DFT results

1. MgGeAs2 in I-42d: DD-RSH-CAM with spin-orbit coupling calculated band gap 1.64 eV
2. triclinic Li5Ni3Sn2O10 in P1, #1: r²SCAN+U calculated band gap 0.97 eV
3. rhombohedral LiIn7Nb8F48 in R-3, #148: HSE06 calculated band gap 3.74 eV
4. tetragonal ordered CdTe0.5Se0.5 in P-4m2, #115: HSE06 calculated band gap 1.35 eV
5. orthorhombic ScIn2S4 in Imma, #74: HSE06 with spin-orbit coupling calculated band gap 0.00 eV
6. orthorhombic Cu2GeTeS2 in Cmc21, #36: HSE06 calculated band gap 1.06 eV
7. triclinic Ag16Cu8P8SeS31 in P1, #1: r²SCANh calculated band gap 2.24 eV
8. tetragonal Mg23Zn8GeS32 in P-42m, #111: r²SCANh calculated band gap 2.49 eV
9. monoclinic Rb2Te5 in C2/m, #12: r²SCAN+rVV10 calculated band gap 0.48 eV
10. tetragonal Ba2InO3F in P4/nmm, #129: HSE06 calculated band gap 3.71 eV; vs experiment: band gap 4.28 eV (powder, diffuse reflectance)
11. orthorhombic SrZn2As2 in Pnma, #62: HSE06 calculated band gap 1.08 eV
12. orthorhombic NaLa(CO3)2 in Pmc21, #26: HSE06 calculated band gap 6.69 eV
13. PrTiSbO6 in P312: HSE06 (remark: 4f levels left out) calculated band gap 4.69 eV
14. perovskite cadmium hafnate: DD-RSH-CAM with spin-orbit coupling calculated band gap 4.98 eV
15. scheelite-type zirconium germanate, start: r²SCAN: GW (G0W0@r²SCAN) calculated band gap 6.38 eV
16. orthorhombic Sc7Cu2Te2 in Imm2, #44: r²SCAN+rVV10 calculated band gap 0.00 eV
17. monoclinic Pb5Hf3Ti2O15 in Cm, #8: HSE06 calculated band gap 3.87 eV
18. orthorhombic BaNiZn2 in Cmcm, #63: r2SCAN calculated band gap 0.00 eV
19. tetragonal Ag2CdSnTe4 in I-42m, #121: QSGW calculated band gap 0.89 eV
20. rhombohedral CrSn7O16 in R-3, #148: r²SCANh calculated band gap 1.54 eV
21. Rb3TlO3 in P21/c: HSE06 calculated band gap 2.84 eV
22. monoclinic K3GdBr3Cl3 in P21, #4: HSE06 calculated band gap 5.86 eV
23. MgGa2SiN4 in Pmn21: HSE06+D3 calculated band gap 4.67 eV
24. monoclinic Gd7YMo12O48 in Cm, #8: r2SCAN calculated band gap 4.00 eV
25. hexagonal Y8Si11 in P-6m2, #187: r2SCAN calculated band gap 0.00 eV
26. cubic Sr24Hf3SiO32 in Pm-3m, #221: G0W0 with spin-orbit coupling calculated band gap 4.97 eV
27. triclinic Hg3Cd8MoTe12 in P1, #1: HSE06 calculated band gap 0.58 eV
28. cubic SrMg15C8 in F-43m, #216: r²SCANh calculated band gap 1.59 eV
29. triclinic As16S17 in P1, #1: HSE06 calculated band gap 3.02 eV
30. monoclinic TlB15As8P8 in C2, #5: r²SCANh calculated band gap 1.00 eV
31. triclinic C3S8 in P-1, #2: HSE06 calculated band gap 2.18 eV
32. monoclinic Pb4InTe5 in C2/m, #12: r²SCAN+rVV10 calculated band gap 0.00 eV